At the DFT (PBEsol) level, HfZr2VN2 (Amm2, no. 38) shows a formation energy of -1.26 eV per atom.
At the DFT (LDA) level, B2 nitinol shows a density of states within about 0.2 eV of the Fermi level of 1.332 states/eV per atom and a mean Fermi velocity of 3.568 10⁵ m/s.
At the DFT (r2SCAN) level, TiPtSiGe (Pmc21, no. 26) shows a volume of 16.1 Å³ per atom.
At the DFT (PBEsol) level, ordered In0.4Ga0.4Al0.2N (Imm2, no. 44) (under biaxial strain of -1% in the (001) plane) shows a hole mass (harmonic mean over directions) of 0.273 m_e, an energy relative to the unstrained cell of 1.725 meV/atom and a mean in-plane stress, positive in tension of -2.132 GPa.
At the DFT (PBE) level, rock-salt yttrium monosulfide (under an applied pressure of 1 GPa) shows a volume of 20.9 Å³ per atom. In the lab, YS (Fm-3m) at ambient pressure shows a volume of 20.65 Å³/atom (diffraction).
According to DFT (PBE), rock-salt manganese sulfide (remark: not the ground state) has an elastic Debye temperature of 390.8 K. In the lab, it shows a Debye temperature of 419 K (NaCl type, from elastic constants).
According to r²SCAN+D3(BJ)-ATM, AlB3N4 (Imm2, no. 44) has a mean electron effective mass of 0.74 electron masses.
At the PET-OMat-S (machine-learned potential) level, HfTa2C2Si (P3m1, no. 156) ([0001], [1-100] shear strain component = +3%) shows an energy relative to the unstrained cell of 1.734 meV/atom and a shear stress of 1.730 GPa.
At the PBEsol+D3(BJ) level, sulfur (R-3, no. 148) shows a calculated band gap of 1.79 eV. Experimentally, S (Fddd) has a band gap of 2.65 eV (298 K).
According to DFT (PBE), zinc-blende mercury telluride has a volume of 37.2 Å³ per atom. As measured, it has a volume of 34.01 Å³/atom (diffraction).
According to DFT (r2SCAN), IrAl3 (R-3m, no. 166) (-2.4% [1-100] uniaxial strain, lateral dimensions fixed) has a density of states within about 0.2 eV of the Fermi level of 0.351 states/eV per atom, an energy relative to the unstrained cell of 6.791 meV/atom and a uniaxial stress, positive in tension of -6.277 GPa.
At the DFT (r2SCAN) level, ordered Sn0.5Ge0.5 (P63/mmc, no. 194) shows a volume of 24.1 Å³ per atom.
At the DFT (LDA) level, PbCuO2 (P4/nmm, no. 129) shows a density of states within about 0.2 eV of the Fermi level of 0.260 states/eV per atom.
According to GFN1-xTB (tight binding), WS2 (P63/mmc) (+0.75% uniaxial strain along [1-100]) has a calculated smallest direct gap of 2.096 eV. In experiments on unstrained WS2 (P63/mmc), the smallest direct gap is 1.97 eV (spectroscopic ellipsometry).
According to CHGNet 0.3.0 (machine-learned potential), Si2GeO6 (C222, no. 21) (under biaxial strain of -1.5% in the (100) plane) has a volume of 14.7 Å³ per atom.
At the DFT (r2SCAN) level, ZrSnS4 (Pc, no. 7) shows a volume of 21.3 Å³ per atom.